C5H6O4 (P-1): theory against experiment

### Volume
| source | value | notes |
|---|---|---|
| PET-OMat-S+D3(BJ) (machine-learned potential) | 9.815 Å³/atom | calculated |
| r2SCAN+D3(BJ) | 9.403 Å³/atom | calculated |
| HSE06+D3 | 9.6 Å³/atom | calculated |
| rVV10 | 9.381 Å³/atom | calculated |
| r2SCAN+rVV10 | 8.96 Å³/atom | calculated |
| PET-OMAD-S+D3(BJ) (machine-learned potential) | 9.542 Å³/atom | calculated |
| measured | 9.93 Å³/atom | 295 K, diffraction |
| measured | 9.75 Å³/atom | 110 K, diffraction |